Computed values

LDA gives Al2InB2As5 (Cm) a V/N of 19.1 Å3/atom.
r²SCAN predicts that Al1 O3 Y1 (Imma, no. 74) (uniaxial strain ∥ [100]: -1%) has a theoretical direct gap Eg,dir of 4.973 eV.
r²SCAN gives Cs1 O4 Ta1 Tl2 (Cm, no. 8) (remark: without LO-TO splitting) a highest optical phonon frequency at Γ of 857 cm⁻¹.
PET-OMAD-S (machine-learned potential) gives Cu3 Si2 (R-3m, no. 166) (strained +1.12% in shear between [0001] and [1-100]) a strain energy per atom of 0.230 meV per atom and a τ_shear of 0.604 GPa.
GGA-PBEsol gives MgZnCdSeTe2 (C2) a harmonic mean of the directional hole effective masses of 0.255 m_e, a modulus of rigidity (Hill average) of 16.57 GPa, a Hill Young's modulus EH of 44.30 GPa, a maximum zone-centre vibrational frequency of the computational cell of 273.9 cm⁻¹, a mixing energy relative to MgZn2SeTe2 and MgCd2SeTe2 in the Imm2 structure of 0.184 meV per atom and a Voigt-Reuss-Hill Poisson ratio ν_VRH of 0.337.
HSE gives CoPtF6 (R-3) (-0.8% biaxial strain in the (10-10) plane) a V/N of 12.9 Å3/atom. Experimentally, unstrained CoPtF6 (R-3) has a volume of 12.46 Å³/atom (diffraction).
LDA gives AgCd2GaSe4 (I-42m) a modulus of rigidity (Hill average) of 18.35 GPa, a Hill Young's modulus EH of 50.02 GPa, an elastic stiffness c11 of 76.70 GPa, an elastic stiffness c12 of 54.21 GPa, an elastic stiffness c13 of 53.31 GPa and an elastic stiffness c33 of 73.41 GPa.
GGA-PBEsol gives Ir2 Ni1 Pt1 (I-4m2, no. 119) a V/N of 13.4 Å3/atom.